Simulation summary

## RuOs [P-6m2], 1 + 1 superlattice
DFT (PBE) results
near-Fermi-level density of states (DOS, window half-width ≈ 0.4 eV): 0.701 states/eV per atom
polarization-averaged intraband plasma energy: 8.576 eV
intraband plasma energy for polarisation parallel to the basal plane: 8.160 eV
intraband plasma frequency ω_p (E ∥ c): 9.352 eV
direction-averaged resistivity scaling figure of merit (ρ_0λ): 5.075 10⁻¹⁶ Ω m²
in-plane ρ_0 × λ (⊥ c): 5.748 10⁻¹⁶ Ω m²

## GaAlS3 [#9]
DFT-LDA results
remark: doubtful: it includes the strain energy of another functional's geometry
formation energy: -0.93 eV/atom

## cubic perovskite LaScO3 [Pm-3m]
HSEsol results
theoretical bandgap: 4.12 eV
lab value: LaScO3 (Pnma): band gap = 6.0 eV (onset of optical conductivity)

## MnPtTeSe [#51], 1 + 1 superlattice
DFT (PBEsol) results
remark: not the ground state
D_calc: 9.660 g cm⁻³
mean NN distance: 2.609 angstrom
lattice parameter a: 5.501 angstrom
b-axis lattice constant: 3.733 angstrom
c-axis length: 7.643 angstrom
average bond length from Te to its 6 closest atoms: 2.732 angstrom

## zirconium disulfide, isolated sheet, two layers, parallel, S over a deeper S
LDA+SOC results
E_vac − E_CBM: 5.64 eV

## ordered In0.5Ga0.5AlO3 [#8], 1 + 1 superlattice
DFT (PBEsol) results
hole effective mass (harmonic mean over directions): 3.220 m_e

## Mg3In3Si2 [#6]
RPBE results
formation energy: 0.09 eV/atom

## ordered HfSi0.5Ge0.5O4 [#82]
SevenNet-l3i5 (machine-learned potential) results
polycrystalline shear modulus in the Voigt-Reuss-Hill approximation: 90.09 GPa
Young's modulus (Voigt–Reuss–Hill average): 238.5 GPa
C11: 386.3 GPa
C12: 182.8 GPa
C13: 147.6 GPa
C33: 318.5 GPa